Within sX-LDA, CdZn3O4 in Pmm2 is found to have a theoretical smallest direct gap of 1.960 eV. In the lab, CdZn3O4 (alloy, P63mc) shows a band gap of 2.46 eV (film, near-band-edge luminescence).
Within r2SCAN+D4, BaMgCO₃F₂ in P6₃/m, No. 176 (remark: without LO-TO splitting) is found to have a highest zone-center phonon frequency of 1481 cm-1.